[PBE0@PBE] Pb4S2SeTe (space group Pm), +2.25% biaxial strain in the (100) plane, other dimensions held: computed smallest direct gap = 1.537 eV
[HSE06@PBE] BiRbCs2H6 (space group Fm-3m): computed smallest direct gap = 2.750 eV
[HSE06 hybrid DFT] YNaS2 (space group R-3m): computed smallest direct gap = 4.202 eV
[HSE06@PBE] WSnO5 (space group Pmm2): computed smallest direct gap = 2.555 eV
[DFT (PBE)] rutile GeO2 (space group P42/mnm), +6.75% shear strain between [100] and [001]: computed smallest direct gap = 1.642 eV [measured: unstrained GeO2 (rutile, P42/mnm): band gap = 4.68 eV (10 K, optical absorption)]
[r2SCAN meta-GGA] GeBiSbSe4 (space group R3m): computed smallest direct gap = 0.467 eV
[DFT-LDA] Ge3Sn3N8 (space group Pm): computed smallest direct gap = 0.890 eV
[HSE06@PBE] tetragonal NbNaO3 (space group P4/mbm): computed smallest direct gap = 3.932 eV [measured: NbNaO3 (Pbcm): smallest direct gap = 4.45 eV (295 K, spectroscopic ellipsometry)]
[GW (G0W0 from PBE)] WS2 (space group P63/mmc), -2% biaxial strain in the (0001) plane: computed smallest direct gap = 2.811 eV [measured: WS2 (P63/mmc): smallest direct gap = 1.97 eV (roughly, as the A exciton's energy, at an unstated temperature, by spectroscopic ellipsometry, on exfoliated multilayer flakes)]
[r2SCAN meta-GGA] NaLiCo2O4 (space group Pmm2): computed smallest direct gap = 0.250 eV
[r²SCAN+D3(BJ)] Li2GeO3 (space group Cmc21): computed smallest direct gap = 4.491 eV [measured: optical gap = 6.0 eV]
[r2SCAN meta-GGA] Zr2N2ClBr (space group Pmm2), +0.8% biaxial strain in the (001) plane: computed smallest direct gap = 2.179 eV
[DFT-LDA] HfSiO4 (space group Fmmm), -1.2% biaxial strain in the (100) plane: computed smallest direct gap = 4.734 eV
[DFT (PBE)] marcasite-type RuSb2 (remark: doubtful: the gap is so narrow that the bands may be crossed or inverted): computed smallest direct gap = 0.516 eV [measured: smallest direct gap = 0.79 eV (orthorhombic marcasite-type, single crystal, along c, infrared reflectivity)]
[vdW-DF-cx] AlYO3 (space group R-3): computed smallest direct gap = 4.834 eV
[HSE06 hybrid DFT] TiZrMg2O6 (space group I4/m): computed smallest direct gap = 4.016 eV